First-principles data

## BaHI (#129), +3.38% shear strain between [100] and [001]
r2SCAN results
electron effective mass: 0.46 m₀

## matlockite (PbFCl), +3% biaxial strain in the (001) plane, other dimensions held
PBE results
electron effective mass: 0.49 m₀

## ZrPtS2Se2, sheet, +3% uniaxial strain along a shortest lattice vector
PBEsol results
electron effective mass: 0.43 m₀

## InAl4N5 (R-3m), -2.25% biaxial strain in the (0001) plane
AM05 results
electron effective mass: 0.56 m₀

## KNbO3 (P4mm), -1.5% uniaxial strain along [110]
r2SCAN results
remark: doubtful
electron effective mass: 0.44 m₀

## cubic TiSrO$_3$, -4.5% biaxial strain in the (111) plane
PBE results
electron effective mass: 0.51 m₀
expt.: TiSrO3 (Pm-3m): electron mass 1.5 mₑ (a cyclotron mass, at a low temperature, by quantum oscillations, on electron-doped single crystals)

## CsCu2Cl3 (Cmcm), +0.8% biaxial strain in the (001) plane
r2SCAN results
electron effective mass: 0.43 m₀

## jadeite (NaAlSi2O6) (C2/c), +1.5% biaxial strain in the (001) plane
mBJ results
electron effective mass: 0.49 m₀

## Hf2PtS5Se, sheet
WC results
remark: doubtful
electron effective mass: 1.48 m₀

## Zn$_4$MgS$_4$Se (#160), -0.75% biaxial strain in the (10-10) plane
PBEsol results
electron effective mass: 0.17 m₀

## GaBiO$_3$ (#12)
PBE results
electron effective mass: 1.00 m₀

## Ba4Zr3SnO12 (P4/mmm), -2% biaxial strain in the (001) plane
vdW-DF-cx results
electron effective mass: 0.56 m₀

## GeSi$_2$ (#74)
LDA results
remark: doubtful
electron effective mass: 0.33 m₀

## SnSi$_2$O$_6$ (#21), on the lattice of GeSi2O6
PBE results
electron effective mass: 0.64 m₀

## GaAlSb2 (Pmn21)
r2SCAN results
electron effective mass: 0.16 m₀

## SrAl2HfO6 (R32)
rev-vdW-DF2+U results
electron effective mass: 0.67 m₀

## AlBN$_2$ (#156), at 8 GPa
PBE results
electron effective mass: 0.50 m₀

## InHF2 (P4/mmm), -0.8% biaxial strain in the (001) plane
PBEsol results
electron effective mass: 0.28 m₀

## CSi$_3$O$_8$ (#160)
PBEsol results
electron effective mass: 0.61 m₀

## AlPO$_4$ (#82)
LDA results
electron effective mass: 0.57 m₀

## ordered Ga$_{0.5}$Al$_{0.5}$P (#160), at 6 GPa
r2SCAN results
remark: doubtful: the k-points may have missed a band edge, or a crossing of bands
electron effective mass: 0.38 m₀

## SnTiPbBaO$_6$ (#131), -1.6% uniaxial strain along [001]
PBE results
electron effective mass: 0.80 m₀

## ordered Sn$_{0.5}$Si$_{0.5}$O$_2$ (#4), +0.75% shear strain between [001] and [010]
r2SCAN results
electron effective mass: 0.57 m₀

## PbGeBr$_2$I$_2$ (#166)
rev-vdW-DF2 results
electron effective mass: 0.44 m₀